Relaxed structures from a DFT study of As on Mo's site in MoSe2 (P63/mmc)

They can include metastable forms and reference structures, such as a clean host or a free molecule. Learned potentials proposed many of the starting structures, and made any amorphous part.

A periodic cell (AsMo17Se36, net moment 3 μB), relaxed in DD-RSH-CAM:
54
Lattice="9.916 0 0 4.958 8.5875 0 0 0 13.0926" pbc="T T T"
Se 1.775 0.83 1.559
Se 4.948 0.938 1.59
Se 3.314 3.825 1.63
Se 9.871 3.989 1.562
Se 8.303 6.707 1.596
Se 11.548 6.684 1.596
Se 8.221 0.926 1.745
Se 6.624 3.811 1.655
Se 4.958 6.69 1.657
As 10.481 2.237 3.243
Mo 3.354 1.905 3.271
Mo 6.501 1.887 3.281
Mo 4.962 4.769 3.275
Mo 11.587 4.813 3.272
Mo 8.248 4.865 3.272
Mo 13.148 7.547 3.283
Mo 6.684 7.57 3.272
Mo 9.923 7.641 3.274
Se 8.203 0.915 4.837
Se 3.31 3.821 4.915
Se 6.626 3.815 4.897
Se 4.963 6.687 4.897
Se 8.301 6.703 4.949
Se 1.76 0.838 4.969
Se 4.936 0.936 4.961
Se 9.867 3.967 4.967
Se 11.54 6.672 4.957
Se 3.307 1.911 8.183
Se 6.615 1.907 8.18
Se 9.918 1.91 8.18
Se 4.961 4.773 8.18
Se 8.265 4.772 8.183
Se 11.572 4.771 8.182
Se 6.61 7.634 8.183
Se 9.919 7.636 8.184
Se 13.224 7.638 8.179
Mo 1.658 0.961 9.818
Mo 4.966 0.961 9.819
Mo 8.271 0.96 9.818
Mo 3.313 3.823 9.818
Mo 6.617 3.82 9.817
Mo 9.923 3.821 9.819
Mo 4.963 6.685 9.819
Mo 8.27 6.685 9.818
Mo 11.577 6.686 9.817
Se 3.308 1.911 11.454
Se 6.616 1.907 11.457
Se 9.917 1.909 11.456
Se 4.962 4.772 11.456
Se 8.263 4.771 11.453
Se 11.573 4.772 11.453
Se 6.611 7.633 11.453
Se 9.92 7.634 11.452
Se 13.223 7.638 11.456

A periodic cell (AsMo17Se36, net moment 1 μB), relaxed in DD-RSH-CAM with forces of up to 0.12 eV/Å left:
54
Lattice="9.916 0 0 4.958 8.5875 0 0 0 13.0926" pbc="T T T"
Se 1.757 0.83 1.594
Se 4.954 0.949 1.604
Se 3.316 3.824 1.623
Se 9.859 3.974 1.598
Se 8.31 6.711 1.585
Se 11.56 6.681 1.608
Se 8.215 0.924 1.698
Se 6.634 3.803 1.665
Se 4.956 6.702 1.666
As 10.424 2.202 3.243
Mo 3.352 1.912 3.268
Mo 6.533 1.856 3.284
Mo 4.962 4.767 3.274
Mo 11.592 4.806 3.269
Mo 8.258 4.883 3.27
Mo 6.702 7.571 3.269
Mo 9.917 7.637 3.275
Mo 13.14 7.591 3.284
Se 1.74 0.834 4.923
Se 4.941 0.948 4.947
Se 8.184 0.906 4.908
Se 3.311 3.821 4.917
Se 6.635 3.809 4.887
Se 9.854 3.951 4.922
Se 4.963 6.699 4.887
Se 11.553 6.67 4.944
Se 8.307 6.708 4.957
Se 3.309 1.911 8.182
Se 6.616 1.908 8.178
Se 9.918 1.909 8.181
Se 4.963 4.774 8.183
Se 8.268 4.772 8.182
Se 11.572 4.772 8.182
Se 6.613 7.636 8.184
Se 9.921 7.637 8.184
Se 13.225 7.637 8.178
Mo 1.66 0.961 9.819
Mo 4.967 0.963 9.819
Mo 8.269 0.959 9.818
Mo 3.313 3.823 9.818
Mo 6.619 3.819 9.818
Mo 9.924 3.822 9.819
Mo 4.963 6.687 9.819
Mo 8.271 6.685 9.819
Mo 11.579 6.686 9.818
Se 3.308 1.912 11.455
Se 6.616 1.908 11.459
Se 9.917 1.91 11.456
Se 4.963 4.773 11.454
Se 8.266 4.772 11.453
Se 11.573 4.773 11.454
Se 6.613 7.637 11.455
Se 9.922 7.636 11.453
Se 13.223 7.639 11.458
